Computed values

We ran PBE on ordered Mg2Sn0.5Si0.5O4 [F-43m] (remark: doubtful: it includes the strain energy of another functional's geometry) and found that its energy of mixing from Mg2SnO4 and Mg2SiO4 in the Fd-3m structure is 29.81 meV/atom. Experiment gives Si2N2O (Cmc21) a formation enthalpy of -888 kJ/mol (powder, 298.15 K, Knudsen-cell mass spectrometry). We ran LDA on sinoite (disilicon dinitride oxide) (remark: doubtful: it includes the strain energy of another functional's geometry) and found that its formation energy is -2.03 eV per atom. We ran PBE on D03 Mg3Pr (remark: not the ground state; doubtful) and found that its density of states within about 0.4 eV of the Fermi level is 2.497 states/eV per atom and its spin polarisation near the Fermi level is 78.54 %. We ran PET-MAD-S 1.6+D3(BJ) (machine-learned potential) on a neutral Ge-on-Ti antisite defect (site 1 of 2) in ordered TiPtGe0.5Si0.5 [R3m] (24-atom simulation cell, with respect to the elemental phases) and found that its formation energy is 2.47 eV. We ran PBE on a sheet of Sb3Ga3Se6TeS2 and found that its electron effective mass is 0.33 electron masses. We ran PBE on the (100) PtNiSi2 surface [Pmn21] (thickness t = 7.0 Å) and found that its work function is 4.84 eV. In the lab, TiO2 (anatase, I41/amd) shows an electron affinity of 3.9 eV. When the (100) face of titanium(IV) oxide (anatase) (thickness t = 7.6 Å) is calculated with PBEsol, the electron affinity is 4.91 eV. We ran PBE0@PBE on ordered InSe0.5S0.5 [R3m] and found that its calculated smallest direct gap is 1.761 eV. We ran PBE on In2AlPAs2 [Cm] and found that its lattice constant a is 13.92 Å, its lattice constant b is 4.210 Å and its lattice constant c is 5.957 Å. We ran PBEsol on a neutral O vacancy in ferroelectric LiTaO3 [R3c] (40-atom cell, from the pure elements) and found that its formation energy is 6.60 eV. We ran r²SCAN on the (11-20) surface of LiVO2 [R-3m] (4.1 Å film) and found that its density of states within about 0.2 eV of the Fermi level is 0.212 states/eV per atom. When Se substituting for N (site 8 of 8) in GeSi5N8 [Pm] (1 in 16) is calculated with PBE, the substitution energy is 6.39 eV. We ran PBE0 on S-site Br (site 2 of 2) in dipotassium disulfide [P-62m] (16.7% Br substitution) (remark: doubtful: the run may have ended in a false, metastable or unconverged electronic or spin state) and found that its calculated widest gap near the Fermi level is 0.853 eV, its calculated gap between filled and empty levels is 0.000 eV, its net spin moment of the cell is 0.000 μB and its largest spin moment on one atom is 0.000 μB. When CsRbSnCl6 [F-43m] is calculated with PBEsol, the shear modulus (Hill average) is 6.39 GPa, the Young's modulus (Hill average) is 16.19 GPa, the highest zone-centre vibration of the computed cell is 296.1 cm⁻¹, the energy of mixing from Cs2SnCl6 and Rb2SnCl6 in the Fm-3m structure is 1.525 meV/atom, the Poisson's ratio (Hill average) is 0.267 and the longitudinal speed of sound in a polycrystal is 2.431 km/s. When In4AlB3Sb4As4 [Imm2] is calculated with PBE+D3(BJ), the volume is 24.6 Å³ per atom. When a neutral N vacancy in Zr3CN2 [P-3m1] (24-atom simulation cell, with respect to the elemental phases) is calculated with PET-OMat-S (machine-learned potential), the formation energy is 3.35 eV. We ran PW91 on AuIn2 [Fm-3m] and found that its density of states within about 0.4 eV of the Fermi level is 0.340 states/eV per atom. When a neutral interstitial H atom in lanthanum orthotantalate [Cmc21] (24-atom supercell) is calculated with r²SCAN, the calculated widest gap near the Fermi level is 3.755 eV and the calculated gap between filled and empty levels is 0.000 eV. When Bi4AsTe2Se2Br [Cm] is calculated with PBE+D3(BJ), the mean distance from Te to its 3 nearest neighbours is 3.059 Å and the mean distance from Se to its 3 nearest neighbours is 2.890 Å. When ordered LiTa0.5Nb0.5O3 [R3] is calculated with r²SCAN, the volume is 10.5 Å³ per atom. We ran MEAM (force field) on the (001) fcc iridium surface (thickness t = 7.7 Å) and found that its surface energy is 2.91 J/m². We ran PBE on Au-site Li in AuCu3Sn4 [C2/m] (site fraction 1/4) and found that its substitution energy is 0.18 eV. In experiments on the (111) surface of Pd (Fm-3m), the work function is 5.55 eV ((111) face). We ran LDA on the (111) surface of Pd [Fm-3m] (9.0 Å film) and found that its work function is 5.68 eV. Experimentally, bulk SrBiO2Cl (Cmcm) has a band gap of 3.5 eV (powder). We ran r²SCAN+D3(BJ) on the (100) SrBiO2Cl surface [Cmcm] (thickness t = 5.7 Å) and found that its calculated smallest direct gap is 2.859 eV.